Computed values

| Formula | Space group | System | Method | Remark | Mean atomic volume [Å³ per atom] | observed |
|---|---|---|---|---|---|---|
| InNiPtRu | F4̄3m, cubic | - | SOGGA | - | 14.6 | - |
| Fe₃NiPd₂ | Imma, orthorhombic | - | r²SCAN | - | 12.9 | - |
| β-GeO₈P₂Sr | - | biaxial ε_∥ = -1.2%, (001) plane | PBEsol | - | 12.0 | unstrained GeO8P2Sr (C2/c): volume = 12.17 Å³/atom (293 K, diffraction) |
| CoGeMnRh | F4̄3m, cubic | - | LDA | - | 12.1 | - |
| C₄H₉NO₄Se | Pc, monoclinic | - | r2SCAN+D3(BJ) | - | 9.7 | - |
| NbO2 | P-6m2 | - | r2SCAN+D3(BJ) | - | 12.2 | NbO2 (I41/a): volume = 11.68 Å³/atom (diffraction) |
| NiO | R3̄m, rhombohedral | +1.5% strain applied along the [11̄00] axis | PET-OMat-S (machine-learned potential) | - | 9.5 | unstrained NiO (Fm-3m): volume = 9.08 Å³/atom (diffraction) |
| Ga₂Se₄Zn | Fd3̄m, cubic | - | PET-OMat-S (machine-learned potential) | - | 22.7 | - |
| AlPdPt₂ | P4/mmm, tetragonal | - | OFR2 | - | 14.5 | - |
| Cd2Hg2STe3 | P3m1 | - | PBE0-1/3+SOC | - | 32.3 | - |
| Ta2NbPO10 | Cm | - | PBEsol | - | 11.5 | - |
| CaCoZn3 | Pm-3m | - | SevenNet-l3i5 (machine-learned potential) | - | 19.3 | - |
| BiNbSc | I4/mmm, tetragonal | - | optPBE-vdW | - | 22.6 | - |
| AsGaInP | Cm, monoclinic | +3% strain applied along the [001] axis | LDA | - | 23.9 | - |
| Cu₃GaZr₂ | Fmmm, orthorhombic | - | MACE-MPA-0 (machine-learned potential) | - | 16.0 | - |
| CdBH5 | C2/c | -0.5% biaxial strain in the (001) plane | r²SCAN | - | 10.0 | - |
| CrPt₃ | I4/mmm, tetragonal | FM | PBEsol | - | 14.4 | CrPt3 (Pm-3m): volume = 14.52 Å³/atom (diffraction) |
| Ag₅AlPd₃ | Imm2, orthorhombic | biaxial ε_∥ = +1.2%, (010) plane | r²SCAN | - | 16.3 | - |
| In₄NP₂Sb | P3m1, trigonal | 20% unlike-species pairs, P3m1 ordering | PBEsol | - | 24.7 | - |
| Mn₇Pd₉ | I4/mmm, tetragonal | pressurized to 9 GPa | r²SCAN | not the ground state | 14.3 | - |
| RuGe | Pnma | - | r²SCAN | - | 14.7 | - |
| Cu₃In₂Sb₃Sn | Cm, monoclinic | - | PBEsol | - | 21.8 | - |
| α-O | - | +2% strain applied along the [010] axis | r2SCAN+D3(BJ) | doubtful: two programs disagree under rVV10 | 18.0 | - |
| GaN₂Y | P3m1, trigonal | pressurized to 3 GPa | PBEsol | - | 14.3 | - |